Compound & Symmetry & Case & Method & Remark & Result & experiment \\
\hline
Ru$_{3}$Co$_{2}$Ni & P$\bar{3}$m1 & - & SevenNet-0 (machine-learned potential) & - & bulk modulus 245 GPa & - \\
Al5B2As7 & R3m & - & r2SCAN meta-GGA & - & ΔH$_{f}$ -0.29 eV per atom & - \\
Li2CuInAs2 & R3m & 10 GPa & DFT (PBEsol) & - & a 4.052 Å; lattice parameter c 20.25 Å; density ρ 5.918 g cm⁻³; ⟨d$_{NN}$⟩ 2.402 Å; average In-site bond length (4 nearest neighbors) 2.594 Å & - \\
SnBi & R$\bar{3}$m & - & r2SCAN meta-GGA & - & ΔH$_{f}$ 0.27 eV per atom & - \\
As$_{2}$S$_{3}$ & - & freestanding sheet, -2% uniaxial strain in its plane, at right angles to a shortest lattice vector & PBEsol+D3 & - & ionization potential (IP) 5.47 eV & - \\
HfSnTe2Se2 & C2 & +1.5% strain applied along the [100] axis & GLLB-SC & - & conduction-band effective mass 0.53 m_0 & - \\
L12 FeNi$_{3}$ & - & +1% uniaxial strain along [001] & WC & doubtful & Fermi velocity averaged over the Fermi surface 3.163 10⁵ m/s & - \\
SrZrAs$_{2}$ & R$\bar{3}$m & - & DFT (PBE) & - & lowest zone-center optical phonon frequency (negative if imaginary) 106.7 1/cm & - \\
InAuO & Cmme & - & r2SCAN meta-GGA & doubtful & N(E) within ~0.2 eV of E$_{F}$ 0.057 states/eV per atom & - \\
GaAlAsSb & R3m & - & rev-vdW-DF2 & - & ΔH$_{f}$ -0.24 eV per atom & - \\
NbAsO5 & P4/nmm & - & HSE06@PBE & - & computed E$_{g}$ (direct) 5.463 eV & - \\
ordered In$_{0.5}$Ga$_{0.5}$S$_{0.5}$Te$_{0.5}$ & Fmmm & at 1 GPa & r2SCAN meta-GGA & - & cell volume per atom 26.8 Å³ per atom & - \\
PtNi$_{3}$Al$_{4}$ & Pm & - & PET-OMat-S (machine-learned potential) & - & lowest zone-center optical phonon frequency (negative if imaginary) 101.6 1/cm & - \\
NaAuTe & P63/mmc & - & DFT (PBE) & - & cell volume per atom 27.7 Å³ per atom & volume = 25.54 Å³/atom (diffraction) \\
ordered PbZr$_{0.5}$Ti$_{0.5}$O$_{3}$ & P4mm & - & DFT (PBE) & without LO-TO splitting & highest phonon wavenumber at q = 0 (without LO–TO splitting) 794 1/cm & - \\
YB$_{6}$ & Pm$\bar{3}$m & - & DFT-LDA & - & bulk modulus 187 GPa & bulk modulus = 165.9 GPa (cubic CaB6-type, 300 K, synchrotron X-ray diffraction in diamond anvil cell) \\